GLLB-SC run on β-Si₃N₄ finished: calculated widest band gap in the vicinity of the Fermi level = 7.257 eV, calculated HOMO-LUMO gap = 7.257 eV [measured: Si3N4 (amorphous): band gap = 5.0 eV (approximate value)]
rev-vdW-DF2 run on AsN (Cmc21), sheet, 1 layer finished: avg. NN distance rNN = 1.907 Å, thickness excluding van der Waals radii = 2.173 Å, a = 2.972 Å, lattice constant b = 3.980 Å
HSE06@PBE run on Ga₂AlAs₂Sb (Pmn2₁, no. 31), P substitutional on Sb (P(Sb)), 1 in 4 finished: calculated widest band gap in the vicinity of the Fermi level = 1.180 eV, calculated HOMO-LUMO gap = 1.180 eV
PET-MAD-S 1.6 (machine-learned potential) run on rock-salt NbC (Fm-3m) finished: VRH shear modulus G = 107.9 GPa, VRH Young's modulus = 277.3 GPa, C11 = 499.9 GPa, C12 = 72.33 GPa, C44 = 65.70 GPa [measured: shear modulus = 198 GPa (room-temperature experiment of Brown et al. 1966), Young's modulus = 580 GPa, C11 = 620 GPa (rock salt, single crystal), C12 = 200 GPa (rock salt, single crystal), C44 = 150 GPa (rock salt, single crystal)]
DFT (PBE) run on (11-20) CaFI surface (P6₃/mmc, no. 194), 11.0 Å film finished: ionization potential = 5.84 eV
DFT (PBE) run on CuAl3 (C2/m), (010) surface, 6.9 Å film (remark: doubtful) finished: N(E) within ~0.2 eV of EF = 0.407 states/eV per atom
WC run on In3Al3AsSb5 (Pm), neutral Al vacancy (next to 4 Sb), 24-atom cell, from the pure elements (remark: doubtful: it includes the strain energy of another functional's geometry) finished: defect formation energy = 2.02 eV
DFT (PBE) run on defect chalcopyrite ZnAl₂Se₄, Cd substitutional on Al (Cd(Al)) (site 1 of 2), 1 in 10 finished: a = 5.611 Å, lattice parameter c = 11.15 Å, ⟨d⟩ from the doped site to its 4 NNs = 2.646 Å, volume change per atom = 0.832 %